Mn₃Si (space group Pm3̄n), P = 2 GPa
functional: r2SCAN meta-GGA
net magnetization: 1.24 μB/atom

Mo3InO9 (space group P6mm), +2.4% uniaxial strain along [0001]
functional: r2SCAN meta-GGA
net magnetization: 0.08 μB/atom

S₂V (space group Pa3̄), up-up-down-down spin configuration
functional: PBEsol+U+SOC
net magnetization: 0.00 μB/atom

Cs₂I₆NaV (space group P3̄m1)
functional: HSE06 hybrid DFT
net magnetization: 0.20 μB/atom

Co₂Sn (space group P6₃/mmc)
functional: LAK
net magnetization: 1.00 μB/atom
experiment: saturation moment per atom = 0.2667 μB (polycrystal, 10 K, magnetometry)

Ba3NiO4 (space group R-3c)
functional: PBEsol+U
net magnetization: 0.25 μB/atom

CaNiO₂ (space group P4/mmm)
functional: TASK
net magnetization: 0.00 μB/atom

CoLaSn (space group P4/nmm)
functional: PBEsol+SOC
net magnetization: 0.20 μB/atom

InNi₃ (space group Pm3̄m), [110]–[001] shear strain: +3.6%
functional: DFT (PBEsol)
net magnetization: 0.17 μB/atom

Fe5RhPt2 (space group P3m1)
functional: r2SCAN meta-GGA
net magnetization: 2.00 μB/atom

Hf₂Mn₂N (space group Cmmm), at the lattice parameters of Hf₂Ti₂N
functional: r2SCAN meta-GGA
net magnetization: 1.29 μB/atom

BiFeO₆SrTi (space group R3)
functional: PBEsol+SOC
remark: not the ground state
net magnetization: 0.50 μB/atom

CuCr2Se4 (space group Fd-3m), -2.25% uniaxial strain along [111]
functional: DFT-LDA
net magnetization: 0.74 μB/atom
experiment: unstrained CuCr2Se4 (normal spinel, Fd-3m): saturation moment per atom = 0.706 μB

Au₂MnSn (space group Fm3̄m)
functional: HSE06 hybrid DFT
net magnetization: 1.10 μB/atom

C₃₆H₂₂Br₃N₁₀ (space group P1̄)
functional: DFT-LDA
net magnetization: 0.01 μB/atom

Ag₄Co (space group Ibam), uniaxial strain ∥ [100]: +1.5%
functional: HSE06 hybrid DFT
net magnetization: 0.42 μB/atom